First-principles data

With HSE06 hybrid DFT, we obtain for Mg2 S4 Si1 (space group No. 227) a calculated E$_{gap}$ of 2.2 eV.

With r2SCAN meta-GGA, we obtain for the (110) surface of RbAu4Sn5 (space group I-4) (remark: perhaps lowered by a distortion) a surface formation energy of 0.4 J m⁻².

Experiment gives GeTe (R3m) a band gap of 0.6 eV (distorted rock salt). With HSE06 hybrid DFT, we obtain for α-GeTe (space group R3m) a calculated E$_{gap}$ of 0.8 eV.

Calculations on Cs1 Fe2 P2 (space group No. 139) with GGA-PBE yield a mass per unit volume of 4.90 g/cm3, an energy above the convex hull of competing phases of -6 meV per atom, a cohesive energy (E$_{coh}$) of 4.02 eV atom⁻¹ and a density of states at the Fermi energy of 0.72 per eV per atom.

Measurements on ThSb (Fm-3m) find a volume of 31.52 Å³/atom (diffraction). Calculations on B2 thorium monoantimonide with r2SCAN meta-GGA yield a mean atomic volume of 29 Å³/atom.

Calculations on the TiC contact on −1%-strained GaN with a 10 ML AlN interlayer and In in channel plane 2 with PBE (remark: planes in order from the GaN) yield a 2DEG density of 7.14 10¹²/cm², a smallest out-of-plane buckling of a nitride atomic layer of 0.60 angstrom, a two-dimensional electron gas (2DEG) depth of 3.89 angstrom and an intersubband energy separation ΔE of 0.876 eV.

With r2SCAN meta-GGA, we obtain for LiMg2AlSe4 (space group Pc) a mean atomic volume of 25 Å³/atom.

Calculations on Ga1 Ge1 H1 Sr1 (space group No. 156) (face: (0 0 1)) with a learned potential, on slabs that it relaxed and DFT didn't yield an average surface energy of the equilibrium crystal shape from slabs relaxed with a machine-learned potential rather than DFT of 0.96 J m⁻², a relative area of the predominant {hkl} family on the equilibrium crystal shape (ECS), from MLIP-optimized slabs without DFT reoptimization of 23 %, a flatness of the equilibrium crystal shape from slabs relaxed with a machine-learning potential rather than DFT of 1.14, an elongation of the Wulff polyhedron based on surface slabs relaxed by a machine-learned force field instead of DFT of 1, a Wulff particle sphericity Ψ (surface slabs relaxed by a machine-learning force field, not DFT) of 0.95 and a proportion of the equilibrium habit covered by {001} faces, based on MLP-relaxed slabs without DFT re-relaxation of 23 %.

Calculations on the point defect Mo$_{V}$ in erbium vanadate (ErVO$_4$) (space group No. 88) with the study of a defect in HSE06 (on r²SCAN's structures) (remark: 4f levels left out) yield a HSE06 depth of the defect's deepest level from the nearer band edge of 0.86 eV and a dopant donor level below the CBM (HSE06) of 0.86 eV.

With r2SCAN meta-GGA, we obtain for As4 Bi2 Ni5 (space group No. 164) an enthalpy of formation of -0.2 eV atom⁻¹.

With PBE (five facets), we obtain for YZn (B$_2$) for Zn richness = 0.2 a fractional area of exposed {100} planes of 32.1 %, an avg. workfunction of 3.13 eV and an averaged surface stress of 0.853 N/m.

Calculations on Cs1 Lu1 S2 (space group No. 166) with HSE06 hybrid DFT yield a calculated E$_{gap}$ of 3.0 eV.

As measured, Be3Al2Si6O18 (P6/mcc) has a density of 2.71 g/cm³ (beryl, natural emerald). Calculations on beryl (Be$_3$Al$_2$Si$_6$O$_{18}$) with GGA-PBEsol yield a mass per unit volume of 2.61 g/cm3.

With r²SCAN+rVV10, we obtain for Tl2PdSe2 (space group Cmmm) an enthalpy of formation of -0.4 eV atom⁻¹.

With r2SCAN meta-GGA, we obtain for Ca1 O4 Tl2 (space group No. 227) a total magnetic moment per atom of 0.0 μB per atom.

Calculations on Ga2 Mg1 Pd2 Sn1 (space group No. 160) with DFT-LDA yield an enthalpy of formation of -0.5 eV atom⁻¹.